Calculated properties

## GaZnCuY₃Mg₃ [No. 143], neutral Yᵢ defect, 27 atoms per supercell
r2SCAN+D3(BJ)-ATM results
electronic DOS in a window of about ±0.4 eV centered on the Fermi energy: 0.593 states/eV per atom

## Cd₂OSe [No. 36]
LDA results
remark: doubtful: it includes the strain energy of another functional's geometry
formation energy per atom: -0.83 eV atom⁻¹

## Rb2K2Cd2SnSi [Amm2]
HSE06 results
remark: doubtful: it includes the strain energy of another functional's geometry
enthalpy of mixing ΔH_mix from the Amm2 end members RbKCdSn and RbKCdSi: 0.969 meV/atom

## LaPt2Zn2 [I4/mmm]
HSE12s results
electronic DOS in a window of about ±0.4 eV centered on the Fermi energy: 0.373 states/eV per atom

## AlPt₂(100) slab [No. 62], 5.4 Å thick film
mBEEF results
remark: doubtful: the cells may differ in a second way, such as a distortion that only some of them made, so their differences needn't come from the stated change
work function φ: 4.85 eV

## GaIr₄Y₂Ge₃ [No. 115]
r2SCAN+rVV10+SOC results
electronic DOS in a window of about ±0.4 eV centered on the Fermi energy: 0.474 states/eV per atom

## NaAuCo2O4 [C2/m]
PBEsol results
remark: doubtful: the cell and its end members may not have kept one structure
enthalpy of mixing ΔH_mix from the P63/mmc end members AuCoO₂ and NaCoO₂: 93.73 meV/atom

## ScSbO4 [P21/c], (001) surface, 13.2 Å film
r2SCAN+D3(BJ) results
electron affinity χ: 4.39 eV

## ScVAu4 [P4/mmm], Ag substituting for Au (next to 5 Au, 4 Sc and 1 V), 1 in 16
PBEsol+DMFT results
maximum dynamically screened moment of a d shell in the paramagnetic state: 2.511 μ_B
maximum equal-time d-shell moment: 2.933 μ_B

## BaIn2Sb [P4mm], neutral In vacancy, 32-atom cell
HSE06 results
electronic DOS in a window of about ±0.4 eV centered on the Fermi energy: 0.224 states/eV per atom

## PtGeSb [No. 14]
r2SCAN results
electronic DOS in a window of about ±0.4 eV centered on the Fermi energy: 0.107 states/eV per atom

## orthorhombic SnCaO₃, Pb(Sn) defect, 1 in every 8 substituted
DD-r2SCANH results
computed width of the largest electronic gap close to EF: 4.797 eV
computed occupied-unoccupied gap: 4.797 eV
lab value: undoped SnCaO3 (orthorhombic perovskite, Pnma): band gap = 4.4 eV

## Al₆Fe [No. 63], As(Al) defect (site 3 of 3), 1 in every 24 substituted
r2SCAN+rVV10 results
electronic DOS in a window of about ±0.4 eV centered on the Fermi energy: 0.355 states/eV per atom

## Mo7CrN8 [P3m1], F substituting for N (site 4 of 4), 4.17% F
PBEsol+DMFT results
maximum dynamically screened moment of a d shell in the paramagnetic state: 0.534 μ_B
maximum equal-time d-shell moment: 1.942 μ_B

## Ru₂Ba₃NaO₉ [No. 164], neutral Cᵢ defect, 30-atom cell, chemical potentials of the pure elements
PET-OMat-S (machine-learned potential) results
energy of formation: 0.75 eV

## ZnBeTe₂(010) slab [No. 33], 12.4 Å thick film
HSE06 results
ionisation energy: 5.79 eV

## SrCaSCl2 [P2/m]
vdW-DF2 results
harmonic average of the effective mass of holes over crystal directions: 1.191 m_e
enthalpy of mixing ΔH_mix from the R3̄m end members Ca₂SCl₂ and Sr₂SCl₂: 9.155 meV/atom

## WGaInO₆ [No. 113]
vdW-DF-cx results
remark: doubtful: it includes the strain energy of another functional's geometry
formation energy per atom: -1.97 eV atom⁻¹

## InPd₂Zr, (110)-cut slab, ~9 Å thick, outermost In replaced by Sn
PBEsol results
average nearest-neighbor distance: 2.755 Å
out-of-plane distance between the outermost atoms: 7.095 Å
nearest-neighbor distance between a substituted site and the rest of the film: 2.852 Å

## Ga₃Ag₅Sr₂ [No. 115], neutral Ga(Ag) defect (site 2 of 4), 30 atoms per supercell
r2SCAN results
electronic DOS in a window of about ±0.4 eV centered on the Fermi energy: 0.371 states/eV per atom

## Sn₂Ni₄YLa(112̄0) slab [No. 187], 4.3 Å thick film
HSE06 results
remark: doubtful: it includes the strain energy of another functional's geometry
E_surf: 1.25 J m⁻²

## Li₂RbF₃(100) slab [No. 71], 9.6 Å thick film
HSE06 results
electron affinity χ: 0.76 eV

## Bi₂PdRhBa [No. 2]
r2SCAN results
lattice parameter a: 4.912 Å
b-axis length: 4.949 Å
unit-cell parameter c: 10.59 Å

## MnCr₄AgSe₈ [No. 119], S(Se) defect (next to 3 Cr and 1 Mn), 1 in every 16 substituted
PET-OMat-S (machine-learned potential) results
substitution energy E_sub: -0.23 eV

## Rh₃NbTi₂(110) slab [No. 123], 8.2 Å thick film
r2SCAN+SOC results
remark: doubtful: it includes the strain energy of another functional's geometry
E_surf: 2.11 J m⁻²

## Zr5TiSn2 [Pm]
PET-OMAD-S (machine-learned potential) results
V/N: 20.9 Å^3/atom

## weberite (AlMgNa₂F₇), O(F) defect (next to 1 Al), 1 in every 28 substituted
PBEsol results
remark: doubtful
computed width of the largest electronic gap close to EF: 4.456 eV

## Ru2Co [P-6m2], (11-20) surface, 4.0 Å film
HSEsol results
magnetic moment: 1.20 Bohr magnetons per atom

## Al₂InTi₉ [No. 123], neutral V(Al) defect, 24-atom cell, chemical potentials of the pure elements
r2SCAN results
energy of formation: 3.90 eV

## m-ZrO₂
HISS results
computed width of the largest electronic gap close to EF: 6.153 eV
computed occupied-unoccupied gap: 6.153 eV
lab value: band gap = 5.5 eV

## InRh₂Mg [No. 225]
LDA results
remark: doubtful: it includes the strain energy of another functional's geometry
formation energy per atom: -0.54 eV atom⁻¹

## ZnTiNb2O8 [P2]
HISS results
computed width of the largest electronic gap close to EF: 5.055 eV
computed occupied-unoccupied gap: 5.055 eV